First-principles data

Task: estimate the GGA-PBEsol result for TiSiC2 [P-4m2].
Answer: ΔEf -0.04 eV atom⁻¹

Task: estimate the rVV10 result for TaW2CN2 [No. 187].
Answer: ΔEf -0.52 eV atom⁻¹

Task: estimate the vdW-DF-cx result for Hf2TiC3 (hafnium titanium carbide) [No. 164].
Answer: ΔEf -1.01 eV atom⁻¹

Task: estimate the GGA-PBEsol result for intermetallic W3Ag [No. 221].
Answer: ΔEf 0.49 eV atom⁻¹

Task: estimate the GGA-PBEsol result for TiRuCN [No. 123].
Answer: ΔEf -0.28 eV atom⁻¹

Q: What does r²SCAN give for SnB3 (tin boride) [No. 166]?
A: The ΔEf is 0.56 eV atom⁻¹.

Q: What does PW91 give for ZrIr3 [P63/mmc]?
A: The ΔEf is -0.71 eV atom⁻¹.

Q: What does MACE-MPA-0 (machine-learned potential) give for intermetallic BaLi5 [No. 191]?
A: The ΔEf is 0.02 eV atom⁻¹.

Task: estimate the PET-MAD-S 1.6 (machine-learned potential) result for ordered Cd0.5Zn0.5S [No. 160].
Answer: ΔEf -0.89 eV atom⁻¹

Q: What does GGA-PBEsol give for tetragonal KHF2?
A: The ΔEf is -2.33 eV atom⁻¹.
In experiments on it, the formation enthalpy is -927.8 kJ/mol (298.15 K, evaluated thermochemical table).

Q: What does LDA give for Mg8PbSi3 (magnesium lead silicide) [No. 221]?
A: The ΔEf is -0.09 eV atom⁻¹.

Q: What does GGA-PBE give for LuVS4 (lutetium vanadium sulfide) [No. 141]?
A: The ΔEf is -1.23 eV atom⁻¹.